DFT results

Within r2SCAN, GeSc₂Se₂Te₂ (I4̄m2, #119) is found to have a cell length a of 5.777 Å, a unit-cell edge length c of 10.99 Å, a volumetric mass density of 5.213 g/cm3, a mean nearest-neighbor separation of 2.781 Å, a shortest Ge–neighbor distance in the first coordination shell of 2.814 Å and a maximum distance from Ge to its first-shell neighbors of 2.891 Å.
Ga₄Mo (Immm, #71) was studied in PBEsol, where its electronic density of states near the Fermi level (within about 0.2 eV) equals 0.282 states/eV per atom.
ordered Hf₀.₂₅Zr₀.₇₅O₂ (C2/c, #15) was studied in SevenNet-0+D3(BJ) (machine-learned potential), where its Voigt–Reuss–Hill shear modulus equals 55.22 GPa, its VRH-averaged elastic modulus E equals 148.9 GPa, its highest Γ-point phonon frequency of the simulation cell equals 693.9 1/cm, its total-energy difference E − E(ordered Amm2) equals -0.464 meV atom⁻¹, its VRH Poisson's ratio equals 0.348 and its longitudinal wave velocity of the polycrystalline aggregate equals 5.788 km s⁻¹.
Ga₂La (P6/mmm, #191) was studied in PBEsol, where its average volume per atom equals 23 Å³/atom. As measured, it has a volume of 23.71 Å³/atom (diffraction).